DFT results

r2SCAN+rVV10 run on Ba3Cu2Cd2Sb4 (P-3m1) finished: volume = 30.2 A^3/atom
r2SCAN meta-GGA run on GdNiIrSi2 (I-4m2) finished: volume = 15.9 A^3/atom
r2SCAN meta-GGA run on Sr2Pd2Cd (Immm) finished: volume = 25.4 A^3/atom
r2SCAN meta-GGA run on TlCu2Br3 (Cmcm) finished: volume = 27.2 A^3/atom
r2SCAN+rVV10 run on CuFeOF3 (P-1) finished: volume = 11.0 A^3/atom
r2SCAN meta-GGA run on Nb2IrZn3 (P63/mmc) finished: volume = 14.9 A^3/atom
r2SCAN meta-GGA run on VMnRuGe (F-43m) finished: volume = 12.5 A^3/atom
r2SCAN+rVV10 run on KNaIrO4 (C2/c) finished: volume = 14.5 A^3/atom
DFT (PBE) run on Ti2Fe3Zn2 (P6/mmm) finished: volume = 13.6 A^3/atom
r2SCAN+U+rVV10 run on CrVTeBr3 (Ima2) finished: volume = 26.6 A^3/atom
r2SCAN meta-GGA run on Cs2BaEuCl6 (Fm-3m) finished: volume = 39.1 A^3/atom
r2SCAN+rVV10 run on Sr2CaBr6 (P21/c) finished: volume = 31.9 A^3/atom
r2SCAN meta-GGA run on Li3BeF5 (P-31m) finished: volume = 10.3 A^3/atom
r2SCAN+rVV10 run on CsNaSr2Cl6 (Pmn21) finished: volume = 31.1 A^3/atom
r2SCAN+D4 run on Hg4O2BrF (Pc) finished: volume = 20.4 A^3/atom
r2SCAN meta-GGA run on Co9H (C2/m) finished: volume = 9.8 A^3/atom
r2SCAN meta-GGA run on BaSrCeSnO6 (F-43m) finished: volume = 15.4 A^3/atom
r2SCAN meta-GGA run on Ni2CoGe (I4/mmm) finished: volume = 11.3 A^3/atom
r2SCAN+U run on Sr4Co3O9 (Imm2) finished: volume = 12.7 A^3/atom
r2SCAN meta-GGA run on Ca2Pt2Ge (C2/c) finished: volume = 21.0 A^3/atom
DFT (PBE) run on NiPd3Al4 (Im-3m) finished: volume = 14.0 A^3/atom
r2SCANh run on PbSnO3 (R3m) finished: volume = 13.7 A^3/atom [experiment: PbSnO3 (Fd-3m): volume 15.39 Å³/atom (diffraction)]
r2SCAN meta-GGA run on Nb2BC (P-3m1) finished: volume = 11.6 A^3/atom
r2SCAN+rVV10 run on CoO(OH) (P3m1) finished: volume = 7.6 A^3/atom [experiment: CoO(OH) (P63/mmc): volume 7.77 Å³/atom (diffraction)]
r2SCAN meta-GGA run on Ti5Be2B4 (P-4m2) finished: volume = 10.8 A^3/atom
r2SCAN+rVV10 run on KBiP2S6 (Pc) finished: volume = 23.9 A^3/atom [experiment: KBiP2S6 (P21): volume 24.25 Å³/atom (293 K, diffraction)]
DFT (PBEsol) run on Hf2FeSi2 (C2/m) finished: volume = 15.2 A^3/atom
r2SCAN meta-GGA run on NaMn2AsO (P4mm) finished: volume = 18.0 A^3/atom
r2SCAN meta-GGA run on KSiO(BO3) (P321) finished: volume = 14.9 A^3/atom
r2SCAN+U+rVV10 run on Fr7Fe2Cl11 (C2/m) finished: volume = 33.1 A^3/atom
r2SCAN+rVV10 run on Tl2PbBr4 (Pbam) finished: volume = 35.6 A^3/atom
r2SCAN meta-GGA run on YNi2Cu3 (P6/mmm) finished: volume = 13.9 A^3/atom